Computed values

Calculations on AgCaP (P-62m, hexagonal) with r2SCAN+rVV10 yield a density of 5.05 g/cm³, an energy above competing phases of -23 meV/atom, a cohesive energy of 3.86 eV/atom and a states at Fermi level of 0.00 per eV per atom.
With GGA-PBE, we obtain for hexagonal InFeO3 a magnetisation μ0M in PBE of 0.00 T.
With PBE0, we obtain for CuOHF (P2_1/c, monoclinic) an energy of formation of -1.3 eV/atom.
Calculations on AlCuF6 (R32, rhombohedral) with GGA-PBE yield an energy of formation of -2.4 eV/atom.
Calculations on Mn2La3As2F7 (C2/m, monoclinic) with r2SCAN+U yield a volume of 21 Å³/atom.
With GGA-PBEsol, we obtain for BaRuO4 (Pnma) a calculated band gap of 0.4 eV.
Calculations on S2Cl5PO (P1, triclinic) with r2SCAN+D4 yield a strongest Raman line above 50 cm⁻¹ of 120 cm⁻¹, a scattering efficiency of the strongest Raman line above 50 cm⁻¹ of 296.3 10⁻⁹ per cm and steradian, a scattering efficiency of all the Raman lines above 50 cm⁻¹, longitudinal ones aside of 1892.9 10⁻⁹ per cm and steradian, a share of the strongest Raman line in the area of all above 50 cm⁻¹, longitudinal ones aside of 16 % and a highest vibration at Γ, without the longitudinal shift of 1279 cm⁻¹.
With HSE, we obtain for SnBa2I6 (P-3m1, trigonal) a calculated band gap of 2.1 eV.
With r2SCAN+U, we obtain for K4Co3FeO8 (P4mm) an energy of formation of -1.5 eV/atom.
Calculations on AuBa2P (I4_1/amd, tetragonal) with r²SCAN yield a density of 5.67 g/cm³ and a cohesive energy of 3.72 eV/atom.
Calculations on TiFe2S4 (I-42m, tetragonal) with r²SCAN yield a net moment of 0.0 μB/atom.
Calculations on CuO (Cccm, orthorhombic) with GGA-PBEsol yield a volume of 10 Å³/atom. As measured, CuO (C2/c) has a volume of 10.13 Å³/atom (diffraction).
Calculations on PbCO3 (R3m, rhombohedral) with HSE yield a calculated least direct gap of 4.85 eV. In experiments on PbCO3 (Pnma), the band gap is 4.4 eV.
Calculations on Na2RbBP2 (I4/mmm, tetragonal) with G0W0@r2SCAN, before the exciton yield a calculated band gap by G0W0, before the exciton of 3.39 eV.
With r2SCAN+U, we obtain for Ba2TiMoO6 (I4/mmm) a shear modulus of 92.4 GPa and a Young's modulus of 236 GPa.
Calculations on Zn3PdIrNa (P-6m2, hexagonal) with r²SCAN yield a volume of 17 Å³/atom.
Calculations on C14 Mg2Lu (P6_3/mmc, hexagonal) with r²SCAN yield a volume of 25 Å³/atom.
With r2SCAN+rVV10, we obtain for K2PdPb4 (I4/mcm) a calculated band gap of 0.0 eV.
Calculations on GaBeSc (P6_3/mmc, hexagonal) with r²SCAN yield a volume of 15 Å³/atom.
Calculations on BaMnC2O6 (R-3, rhombohedral) with r²SCAN yield an energy of formation of -2.1 eV/atom.
Calculations on Pt6GdNaB2 (P6/mmm, hexagonal) with r²SCAN yield a net moment of 0.0 μB/atom.
Calculations on berlinite (AlPO4) (P3_121, trigonal) with r²SCAN yield an energy of formation of -2.9 eV/atom. As measured, it has a formation enthalpy of -1734 kJ/mol (298.15 K, HF solution calorimetry of Juza et al.).
With DD-r2SCANH with spin-orbit coupling, we obtain for orthorhombic MgGeN2 (Pna2_1, orthorhombic) a calculated band gap of 4.9 eV. When MgGeN2 (Pna21) is measured, the band gap is 4.28 eV (film, optical transmittance).
With r²SCAN, we obtain for ZnLi2Si (P6_3/mmc, hexagonal) a volume of 16 Å³/atom. Experimentally, ZnLi2Si (P-3m1) has a volume of 16.06 Å³/atom (diffraction).